With r²SCAN+D4, we obtain for BiAsBr5Cl (space group P-1, #2) a lattice energy of 213.3 kJ/mol.
Calculations on DyBi2O4I (space group P4/mmm, #123) with DFT-PBE yield a density of 8.45 g/cm³ and an energy above competing phases of -45 meV/atom.
With HSEsol, we obtain for HgMoO4 (space group I41/a) a volume of 12.6 Å³ per atom. Experimentally, HgMoO4 (C2/c) has a volume of 13.58 Å³/atom (diffraction).
With r²SCAN+rVV10, we obtain for Ag3FeI6 (space group R-3) a magnetic moment of 0.00 μB per atom.
Calculations on full-Heusler Ni2ZrSn with r²SCAN+rVV10 yield a volume of 15.2 Å³ per atom. In experiments on it, the volume is 15.45 Å³/atom (diffraction).
With r²SCAN+U, we obtain for FeSnO2F2 (space group Pmn2_1, #31) a density of 5.54 g/cm³ and an energy above competing phases of 23 meV/atom.
With DFT-r2SCAN, we obtain for Al(SeO3)Br·6H2O (space group R3) a formation energy of -1.19 eV per atom.
Calculations on K2AuAs (space group C2/c, #15) with DFT-r2SCAN yield a volume of 32.8 Å³ per atom.